DFT results

| compound | symmetry | case | experiment | method | calculated smallest direct gap [eV] |
|---|---|---|---|---|---|
| rock-salt NaBr | Fm-3m | - | band gap 7.5 eV (NaCl structure, approximate value) | HSE | 5.463 |
| diamond (carbon) | - | (111) slab, 4.1 Å film, hydrogen-capped | bulk C (diamond, Fd-3m): smallest direct gap 7.4 eV (298 K) | HSE | 3.838 |
| (10-10) CaLiP surface | P-62m | 12.0 Å film | - | HSE06@PBE | 1.571 |
| MoWS2Se2 | Cm | - | MoWS2Se2 (alloy, P63/mmc): optical gap 1.74 eV (nanostructure, UV-Vis absorbance) | PBE+D3(BJ) | 1.381 |